Simulation summary

MnCo4Ga3 (space group Pmmm, no. 47) by r2SCAN meta-GGA => bulk modulus 170 GPa
AgCdSb (space group F-43m) by r2SCAN meta-GGA => bulk modulus 68 GPa
MgV2O4 (space group I4_1/a, no. 88) by r²SCAN+U => bulk modulus 177 GPa
K2CuAsSe4 (space group Fddd, no. 70) by r2SCAN meta-GGA => bulk modulus 16 GPa
tetragonal scheelite bismuth vanadium tetraoxide (space group I4_1/a, no. 88) by r2SCAN meta-GGA => bulk modulus 139 GPa; vs lab value: BiVO4 (C2/c): bulk modulus = 150 GPa
Sr12Co6GeSi11O42 (space group P1, no. 1) by r²SCAN+U => bulk modulus 95 GPa
Mg3Rh2Cd3 (space group R3m) by r2SCAN meta-GGA => bulk modulus 94 GPa
cobalt phosphoselenide (space group Pbca, no. 61) by r²SCAN+rVV10 => bulk modulus 143 GPa
Ta2NbS6 (space group P-31m, no. 162) by r²SCAN+D4 => bulk modulus 44 GPa
GaRuO4 (space group Cmmm, no. 65) by r2SCAN meta-GGA => bulk modulus 198 GPa
Mg4Mo2O9 (space group C2/c, no. 15) by r2SCAN meta-GGA => bulk modulus 158 GPa
CdIn2SiN4 (space group I-42m) by r2SCAN meta-GGA => bulk modulus 162 GPa
NaPd3B (space group P6/mmm, no. 191) by r2SCAN meta-GGA => bulk modulus 122 GPa
zinc-blende indium monophosphide (space group F-43m, no. 216) by GGA-PBEsol => bulk modulus 67 GPa; vs lab value: bulk modulus = 72.5 GPa
InIrO4 (space group P21/c) by r2SCAN meta-GGA => bulk modulus 205 GPa
SrZn(SO3)2 (space group P2_1/c, no. 14) by r2SCAN meta-GGA => bulk modulus 25 GPa
Hg7Cd8PtTe8S8 (space group P1, no. 1) by r²SCAN+rVV10 => bulk modulus 50 GPa
KLi2BO3 (space group Pnma, no. 62) by r2SCAN meta-GGA => bulk modulus 52 GPa
NaCaPd2Si (space group C2, no. 5) by DFT-LDA => bulk modulus 65 GPa
Sc2Zr3N4 (space group C2/m) by r2SCAN meta-GGA => bulk modulus 196 GPa
distrontium stannate (space group P4_2/ncm, no. 138) by r2SCAN meta-GGA => bulk modulus 123 GPa; vs lab value: Sr2SnO4 (I4/mmm): bulk modulus = 122 GPa (powder, synchrotron XRD in a diamond anvil cell)
Fe3Ge2 (space group R-3m, no. 166) by r2SCAN meta-GGA => bulk modulus 123 GPa
monoclinic InVO4 (space group C2/m) by r2SCAN meta-GGA => bulk modulus 131 GPa; vs lab value: InVO4 (Cmcm): bulk modulus = 69 GPa (powder, synchrotron X-ray diffraction in a diamond-anvil cell)
MgCuAl3 (space group Pnma, no. 62) by r²SCAN+rVV10 => bulk modulus 84 GPa